Calculated properties

r2SCAN+U predicts that Cu2NiO2 [C2/c] has a highest zone-centre vibrational wavenumber excluding the longitudinal-optical (LO) shift of 635 1/cm, a relative contribution of the strongest band to the total infrared intensity of 37 %, an integrated molar absorption coefficient of the strongest IR line of 601 km/mol per formula unit, a volume-normalized sum of all IR mode intensities of 26.00 km/mol per Å³ and a frequency ω of the phonon with the highest infrared intensity of 628 1/cm. r2SCAN+U predicts that MgMnB2O5 [P-1] has a highest zone-centre vibrational wavenumber excluding the longitudinal-optical (LO) shift of 1467 1/cm, a relative contribution of the strongest band to the total infrared intensity of 27 %, an integrated molar absorption coefficient of the strongest IR line of 1880 km/mol per formula unit and a volume-normalized sum of all IR mode intensities of 79.04 km/mol per Å³. r2SCAN gives Pd4Cu3Al2 [I4/mmm] a highest zone-centre vibrational wavenumber excluding the longitudinal-optical (LO) shift of 300 1/cm, a minimum optical vibrational frequency of 74 1/cm and an rms vibrational wavenumber of 183.3 1/cm. r2SCAN+U predicts that Ba2GdCu3O6 [P4/mmm] has a highest zone-centre vibrational wavenumber excluding the longitudinal-optical (LO) shift of 631 1/cm. r2SCAN predicts that VSBr [I-4m2] has a highest zone-centre vibrational wavenumber excluding the longitudinal-optical (LO) shift of 421 1/cm, a relative contribution of the strongest band to the total infrared intensity of 22 %, an integrated molar absorption coefficient of the strongest IR line of 50 km/mol per formula unit and a volume-normalized sum of all IR mode intensities of 3.46 km/mol per Å³. r2SCAN+U gives Tl6TeO6 [R-3] a highest zone-centre vibrational wavenumber excluding the longitudinal-optical (LO) shift of 634 1/cm, a relative contribution of the strongest band to the total infrared intensity of 34 %, an integrated molar absorption coefficient of the strongest IR line of 3326 km/mol per formula unit, a volume-normalized sum of all IR mode intensities of 38.98 km/mol per Å³ and a frequency ω of the phonon with the highest infrared intensity of 352 1/cm. r2SCAN predicts that ThCr2Si2-type BaPd2As2 [I4/mmm] has a highest zone-centre vibrational wavenumber excluding the longitudinal-optical (LO) shift of 169 1/cm and a minimum optical vibrational frequency of -30 1/cm. r2SCAN predicts that gamma-P3N5 has a highest zone-centre vibrational wavenumber excluding the longitudinal-optical (LO) shift of 1194 1/cm, a Raman efficiency of the most intense line between 700 and 1400 cm⁻¹ of 114.4 10⁻⁹ per cm and steradian, an area of the dominant Raman band in the 700–1400 cm⁻¹ window normalised to the whole-spectrum area of 16 % and a total Raman efficiency S_tot in the 700–1400 cm⁻¹ window without LO lines of 252.8 10⁻⁹ per cm and steradian. r2SCAN predicts that CaNi4Cu8 [I4/mmm] has a highest zone-centre vibrational wavenumber excluding the longitudinal-optical (LO) shift of 341 1/cm, a minimum optical vibrational frequency of 102 1/cm and a Ca vibrational wavenumber (in phase with its own images) of 193.3 1/cm. r2SCAN+U predicts that K3Ni2F7 [I4/mmm] has a highest zone-centre vibrational wavenumber excluding the longitudinal-optical (LO) shift of 459 1/cm, a relative contribution of the strongest band to the total infrared intensity of 33 %, an integrated molar absorption coefficient of the strongest IR line of 734 km/mol per formula unit, a volume-normalized sum of all IR mode intensities of 13.19 km/mol per Å³ and a frequency ω of the phonon with the highest infrared intensity of 448 1/cm. r2SCAN predicts that YPt2Ge [Pnma] has a highest zone-centre vibrational wavenumber excluding the longitudinal-optical (LO) shift of 242 1/cm, a minimum optical vibrational frequency of 48 1/cm and an Y vibrational wavenumber (in phase with its own images) of 144.5 1/cm. r2SCAN+U gives juangodoyite Na2Cu(CO3)2 a highest zone-centre vibrational wavenumber excluding the longitudinal-optical (LO) shift of 1552 1/cm, a relative contribution of the strongest band to the total infrared intensity of 33 %, an integrated molar absorption coefficient of the strongest IR line of 2087 km/mol per formula unit, a volume-normalized sum of all IR mode intensities of 49.94 km/mol per Å³ and a frequency ω of the phonon with the highest infrared intensity of 1352 1/cm. r2SCAN predicts that CaCu4As2 [R-3m] has a highest zone-centre vibrational wavenumber excluding the longitudinal-optical (LO) shift of 210 1/cm, a minimum optical vibrational frequency of 69 1/cm and a Ca vibrational wavenumber (in phase with its own images) of 165.1 1/cm. r2SCAN gives CsH2PO2 [Pnma] a highest zone-centre vibrational wavenumber excluding the longitudinal-optical (LO) shift of 2326 1/cm, a wavenumber of the most intense Raman band in the 700–1400 cm⁻¹ region of 1053 1/cm, a Raman efficiency of the most intense line between 700 and 1400 cm⁻¹ of 51.1 10⁻⁹ per cm and steradian, an area of the dominant Raman band in the 700–1400 cm⁻¹ window normalised to the whole-spectrum area of 16 % and a total Raman efficiency S_tot in the 700–1400 cm⁻¹ window without LO lines of 91.9 10⁻⁹ per cm and steradian. r2SCAN predicts that LaMnN2 [Pmmn] has a highest zone-centre vibrational wavenumber excluding the longitudinal-optical (LO) shift of 627 1/cm, a relative contribution of the strongest band to the total infrared intensity of 31 %, an integrated molar absorption coefficient of the strongest IR line of 2289 km/mol per formula unit, a volume-normalized sum of all IR mode intensities of 139.08 km/mol per Å³ and a frequency ω of the phonon with the highest infrared intensity of 516 1/cm. Experimentally, Li2CuW2O8 (P-1) has a highest zone-centre phonon of 908 cm⁻¹ (powder, infrared absorption). r2SCAN+U gives Li2CuW2O8 [P-1] a highest zone-centre vibrational wavenumber excluding the longitudinal-optical (LO) shift of 903 1/cm, a relative contribution of the strongest band to the total infrared intensity of 25 %, an integrated molar absorption coefficient of the strongest IR line of 2942 km/mol per formula unit, a volume-normalized sum of all IR mode intensities of 86.26 km/mol per Å³ and a frequency ω of the phonon with the highest infrared intensity of 554 1/cm. r2SCAN predicts that ScZrNi2SnSb [R3m] has a highest zone-centre vibrational wavenumber excluding the longitudinal-optical (LO) shift of 244 1/cm, a minimum optical vibrational frequency of 120 1/cm and an rms vibrational wavenumber of 183 1/cm. r2SCAN+U predicts that popovite (Cu5O2(AsO4)2) has a highest zone-centre vibrational wavenumber excluding the longitudinal-optical (LO) shift of 836 1/cm, a relative contribution of the strongest band to the total infrared intensity of 15 %, an integrated molar absorption coefficient of the strongest IR line of 1390 km/mol per formula unit and a volume-normalized sum of all IR mode intensities of 47.97 km/mol per Å³. r2SCAN gives Pb4Zr3TiO12 [Pm] a highest zone-centre vibrational wavenumber excluding the longitudinal-optical (LO) shift of 774 1/cm, a wavenumber of the most intense Raman band in the 120–400 cm⁻¹ region of 146 1/cm, a Raman efficiency of the most intense line between 120 and 400 cm⁻¹ of 300.4 10⁻⁹ per cm and steradian, an area of the dominant Raman band in the 120–400 cm⁻¹ window normalised to the whole-spectrum area of 16 % and a total Raman efficiency S_tot in the 120–400 cm⁻¹ window without LO lines of 1128.6 10⁻⁹ per cm and steradian. r2SCAN gives Ca3Al2O6 [P1] a highest zone-centre vibrational wavenumber excluding the longitudinal-optical (LO) shift of 858 1/cm, a wavenumber of the most intense Raman band in the 120–400 cm⁻¹ region of 163 1/cm, a Raman efficiency of the most intense line between 120 and 400 cm⁻¹ of 5.1 10⁻⁹ per cm and steradian, an area of the dominant Raman band in the 120–400 cm⁻¹ window normalised to the whole-spectrum area of 8 % and a total Raman efficiency S_tot in the 120–400 cm⁻¹ window without LO lines of 35.3 10⁻⁹ per cm and steradian. r2SCAN+U gives Cs3Ni2F7 [I4/mmm] a highest zone-centre vibrational wavenumber excluding the longitudinal-optical (LO) shift of 420 1/cm, a relative contribution of the strongest band to the total infrared intensity of 44 %, an integrated molar absorption coefficient of the strongest IR line of 1033 km/mol per formula unit, a volume-normalized sum of all IR mode intensities of 11.64 km/mol per Å³ and a frequency ω of the phonon with the highest infrared intensity of 238 1/cm. r2SCAN+rVV10 gives CsDy2Cl7 [Pnma] a highest zone-centre vibrational wavenumber excluding the longitudinal-optical (LO) shift of 275 1/cm, a wavenumber of the most intense Raman band in the 120–400 cm⁻¹ region of 267 1/cm, a Raman efficiency of the most intense line between 120 and 400 cm⁻¹ of 52.0 10⁻⁹ per cm and steradian, an area of the dominant Raman band in the 120–400 cm⁻¹ window normalised to the whole-spectrum area of 30 % and a total Raman efficiency S_tot in the 120–400 cm⁻¹ window without LO lines of 155.0 10⁻⁹ per cm and steradian.